According to DFT (PBEsol), Cr2Ti2HfN5 (space group #160) has an a-axis lattice constant of 3.020 Å and a lattice parameter c of 35.79 Å. At the HSE06 hybrid DFT level, the PdNbSi (010) surface (space group #62) (7.5 Å slab) shows a density of states N(E) averaged over approximately EF ± 0.2 eV of 0.492 states/eV per atom. According to r2SCAN meta-GGA, H substituting for O (site 2 of 4) in Ba4Ti3O10 (space group Fmm2) (1 in 20) (remark: doubtful: the moment doesn't fit the electron count, so bands are partly filled on this k-mesh) has a net spin magnetisation per cell of 0.625 μ_B and a largest single-site spin moment (m_max) of 0.121 μ_B. At the r2SCAN meta-GGA level, Mo3Ni2O8 (space group #186) shows a largest single-site spin moment (m_max) of 1.666 μ_B. As measured, it has an ordered moment of 1.47 μB (hexagonal, polar honeycomb M2Mo3O8 type, single crystal, for Ni, 2 K, single-crystal neutron diffraction).